Compound, Space group, Case, experiment, Theory, Remark, Result
GeP, -, two-dimensional crystal, -, HSE06@PBE, -, ionization potential 5.98 eV
BiSbSe3, -, "two-dimensional crystal, +2.4% biaxial strain in its plane", -, PBEsol, -, calculated band gap 0.40 eV
K2GeBr6, "P4/mnc, no. 128", on the lattice of K2SnBr6, -, HSE06@PBE, -, calculated band gap 2.03 eV
YSc4N5, "I4/m, no. 87", -, -, PW91, doubtful: it includes the strain energy of another functional's geometry, formation energy -2.11 eV per atom
Ru7Ni, "P4/mmm, no. 123", -, -, LDA, -, formation energy 0.51 eV per atom
LiTiV2O6, "Cm, no. 8", -, -, r2SCAN, -, largest spin moment on one atom 1.530 μB
FePtGeSi, "P21, no. 4", -, -, r2SCAN+rVV10, doubtful: it includes the strain energy of another functional's geometry, formation energy -0.10 eV per atom
beta′-CuZn, -, -, volume 12.77 Å³/atom (diffraction), PBE, -, volume 12.9 Å³ per atom
HfMoN2, "P-6m2, no. 187", +1.5% shear strain between [11-20] and [0001], -, PBEsol, -, density of states within about 0.2 eV of the Fermi level 0.279 states/eV per atom; mean Fermi velocity 2.495 10⁵ m/s; energy relative to the unstrained cell 1.478 meV/atom; shear stress 2.933 GPa
LiH2N, "P42/ncm, no. 138", -, LiH2N (I-4): volume 8.13 Å³/atom (diffraction), MACE-MPA-0+D3(BJ) (machine-learned potential), -, volume 7.4 Å³ per atom
rocksalt KCl, "Fm-3m, no. 225", -, highest zone-centre phonon 145.4 cm⁻¹, WC, without LO-TO splitting, highest zone-center phonon frequency 145 cm⁻¹
Al2S3, "Cc, no. 9", -, Al2S3 (P61): band gap 4.1 eV, HSE06, -, calculated smallest direct gap 4.090 eV